Crystal; Space group; Case; Method; Remark; Result; measured
Al7P6As; Cm, No. 8; neutral missing Al atom (V_Al) (site 3 of 7), 42-atom cell; GGA-PBEsol; doubtful: the moment doesn't fit the electron count, so bands are partly filled on this k-mesh; "net magnetic moment of the simulation cell (spin only) 0.500 μB; largest local magnetic moment (spin contribution) 0.071 μB"; -
NaCl; I4/mmm, No. 139; -; GGA-PBEsol; -; theoretical bandgap 5.1 eV; NaCl (phase not stated): band gap 8.5 eV (approximate, exciton absorption not clearly separated, optical absorption)
low cristobalite (SiO2); -; -; GGA-PBEsol; -; "cell parameter a 5.032 Å; cell length c 7.017 Å; calculated density 2.246 g/cc; average nearest-neighbor distance ⟨dNN⟩ 1.619 Å; minimum interatomic distance 1.619 Å"; a = 4.973, c = 6.927 Å (low cristobalite, from used silica brick, X-ray diffraction), density 2.26 g/cm³ (cristobalite, X-ray density, phase in fly ash sintered at 1200 C, X-ray diffraction)
Ge2ScGaTe5; P3m1; -; SevenNet-l3i5 (machine-learned potential); doubtful: it includes the strain energy of another functional's geometry; ΔEf -0.4 eV atom⁻¹; -
RhF3; R-3c; neutral F vacancy, 32-atom cell, Rh-rich; GGA-PBEsol; -; formation energy E_f 2.0 eV; -
Si3GeSn2; Imm2, No. 44; neutral missing Sn atom (V_Sn) (next to 2 Si and 2 Sn), 30-atom cell, from the pure elements; GGA-PBE; -; formation energy E_f 0.8 eV; -
Ti2Pd3; Cmcm, No. 63; -; MACE-MPA-0 (machine-learned potential); -; cell volume per atom 16 Å³/atom; volume 15.33 Å³/atom (diffraction)
ZrPtSi; F-43m; -; PET-OMat-S+D3(BJ) (machine-learned potential); -; ΔEf -1.0 eV atom⁻¹; -
Cd2ZnS2Se; Imm2, No. 44; (010) face, 6.1 Å film; GGA-PBEsol; -; valence band maximum below the vacuum level 5.5 eV; -
HfTiSiGe; Pm, No. 6; As substitutional on Ge (As_Ge) (9-fold site), 25% As; GGA-PBEsol; -; electronic density of states near the Fermi level (within about 0.4 eV) 0.387 states/eV per atom; -
Ti2ZrVGe2Si6; C222, No. 21; -; GGA-PBEsol; -; "calculated density 5.268 g/cc; average nearest-neighbor distance ⟨dNN⟩ 2.559 Å; cell parameter a 4.829 Å; unit-cell edge length b 8.633 Å; cell length c 8.343 Å; mean nearest-neighbour (NN) distance of vanadium for a coordination number of 10 2.655 Å"; -
TaNbC2; R-3m, No. 166; -; GGA-PBE; -; ΔEf -0.6 eV atom⁻¹; -
BiSbTe3; R3m, No. 160; freestanding sheet, 1 layer; PBE+D3(BJ); -; theoretical direct band gap 1.056 eV; -
ZnO; P42/mnm; -; PET-MAD-S 1.6 (machine-learned potential); -; cell volume per atom 12 Å³/atom; ZnO (P63mc): volume 11.90 Å³/atom (298 K, diffraction)
Cd3SSe2; P-3m1; neutral Se-on-S antisite, 24-atom cell, from the pure elements; PBE+D3(BJ); doubtful: it includes the strain energy of another functional's geometry; formation energy E_f 0.4 eV; -
TiNbGe4; F222, No. 22; neutral missing Ge atom (V_Ge) (14-fold site), 36-atom cell; r²SCAN; -; electronic density of states near the Fermi level (within about 0.4 eV) 0.344 states/eV per atom; -